DFT results

PtCoSi (Pm, #6), same cell size and shape as PtPdSi by RPBE -> density of electronic states g(E) within roughly 0.2 eV on either side of the Fermi level 0.649 states/eV per atom, near-EF spin polarization -69.26 %, largest atomic spin magnetic moment 1.670 μB
GeMoCSn (P3m1) by PBEsol -> density of electronic states g(E) within roughly 0.2 eV on either side of the Fermi level 0.361 states/eV per atom, average band velocity magnitude at EF 4.052 10⁵ m/s
zinc-blende GaN (F-43m), at 3 GPa by Stillinger-Weber (force field) (remark: without LO-TO splitting) -> highest Γ-point phonon frequency 877 cm⁻¹; vs observed: GaN (F-43m) at ambient pressure: highest zone-centre phonon 552 cm⁻¹
SnGe3 (P-6m2, #187), (0001) in-plane biaxial strain of +2% by B3PW91 (remark: doubtful) -> calculated direct gap Eg,dir 0.478 eV
Mg2Zn3O5 (Imm2, #44), uniaxially strained by -1.5% along [100] by rigid-ion Morse (force field) -> atomic volume 11.8 Å³/atom
FeNbO4 (F222, #22) by PET-OMat-S (machine-learned potential) -> atomic volume 12.9 Å³/atom; vs observed: FeNbO4 (P2/c): volume 10.82 Å³/atom (diffraction)
VWO5 (I4mm, #107), external pressure of 5 GPa by PBEsol -> density of electronic states g(E) within roughly 0.2 eV on either side of the Fermi level 0.296 states/eV per atom
CeB5C (P4mm, #99) by MACE-MPA-0 (machine-learned potential) -> lowest q = 0 optical phonon frequency ν_opt (minus sign if imaginary) 190.4 cm⁻¹